Computed values

When NaLaHf2O6 (space group P4/mmm) is calculated with DFT-PBE, the calculated bandgap energy is 3.47 eV.
Measurements on unstrained La2O3 (P-3m1) find a band gap of 5.4 eV (single crystal, optical absorption edge). When hexagonal La2O3 (space group P-3m1) (+3% biaxial strain in the (0001) plane, other dimensions held) is calculated with DFT-r2SCAN, the calculated bandgap energy is 4.02 eV.
We ran PBE0 on TiGeO4 (space group P-421m, No. 113) (ε_biax = -2.25% in the (001) plane) and found that its calculated bandgap energy is 3.97 eV.
Experimentally, Pb2ScNbO6 (alloy, Pm-3m) has a band gap of 3.2 eV (optical absorption edge). We ran DFT-HSE06 on lead scandium niobate (Pb2ScNbO6) (space group Pmm2, No. 25) and found that its calculated bandgap energy is 3.40 eV.
We ran PBE+D3(BJ) on GeBi2I2 (space group R-3m, No. 166) (ε_biax = +2.4% in the (0001) plane, all other strains zero) and found that its calculated bandgap energy is 0.00 eV.
Experiment gives unstrained In2Ge2O7 (C2/m) a band gap of 4.43 eV. When thortveitite-type indium germanate (space group C2/m, No. 12) (ε_biax = +3% in the (001) plane) is calculated with HSE06@PBE, the calculated bandgap energy is 3.47 eV.
When CsRbSiBrI5 (space group Imm2, No. 44) (ε_biax = +0.8% in the (001) plane) is calculated with DFT-r2SCAN, the calculated bandgap energy is 0.64 eV.
When YScGaN3 (space group P3m1) (-3.6% biaxial strain in the (0001) plane, other dimensions held) is calculated with GW (G0W0@PBE), the calculated bandgap energy is 1.32 eV.
We ran HSE06@PBE on LiPS3 (space group C2/m) (-1% uniaxial strain along [010]) and found that its calculated bandgap energy is 2.82 eV.
When a freestanding sheet of antimony(III) telluride (Sb2Te3) (-2% equibiaxial in-plane strain) is calculated with revPBE+SOC, the calculated bandgap energy is 0.53 eV.
We ran HSEsol on a sheet of SnMgO2 (+1.5% uniaxial strain along a shortest lattice vector) and found that its calculated bandgap energy is 3.28 eV.
We ran PBEsol+U on ScCu2InO4 (space group C2/m, No. 12) and found that its calculated bandgap energy is 1.30 eV.
We ran PW91 on SnWO5 (space group Pm, No. 6) (at 12 GPa) and found that its calculated bandgap energy is 0.31 eV.
When BaPb2Sn3O9 (space group P4/mmm, No. 123) (+4.5% [110] uniaxial strain) is calculated with DFT-PBEsol, the calculated bandgap energy is 0.85 eV.
When ordered NiSe0.5S0.5 (space group P-6m2, No. 187) is calculated with HSE03, the calculated bandgap energy is 0.00 eV.
We ran DFT-HSE06 on Ba2CaHf3O9 (space group P-3m1, No. 164) and found that its calculated bandgap energy is 5.21 eV.
When Mg3Ir (space group P63/mmc, No. 194) (ε_biax = +3% in the (0001) plane) is calculated with DFT-PBE, the calculated bandgap energy is 0.00 eV.
As measured, Bi2Te3 (R-3m) has a band gap of 0.13 eV (trigonal). We ran GW (G0W0@PBE) on bismuth(III) telluride (Bi2Te3) (space group R-3m, No. 166) and found that its calculated bandgap energy is 0.48 eV.
In experiments on unstrained CuInSe2 (chalcopyrite, I-42d), the band gap is 1.01 eV (300 K). We ran DFT-PBE on CuAu-ordered copper indium diselenide (+1% [001] uniaxial strain) and found that its calculated bandgap energy is 0.00 eV.
We ran DFT-r2SCAN on a sheet of WTiS2Te2 and found that its calculated bandgap energy is 0.00 eV.
When ordered WTiSe3.5Te0.5 (space group P3m1, No. 156) is calculated with DFT-PBE, the calculated bandgap energy is 0.00 eV.
We ran HSE03 on Sr4RhTaO8 (space group C2/m, No. 12) and found that its calculated bandgap energy is 1.92 eV.
We ran DFT-HSE06 on ordered ScGa0.5Al0.5O3 (space group Cm, No. 8) (remark: doubtful: the k-points may have missed a band edge, or a crossing of bands) and found that its calculated bandgap energy is 4.66 eV.
When ordered Sn0.25Ge0.75Se (space group Pm, No. 6) (+2% [100] uniaxial strain) is calculated with GW (G0W0@PBEsol), the calculated bandgap energy is 0.90 eV.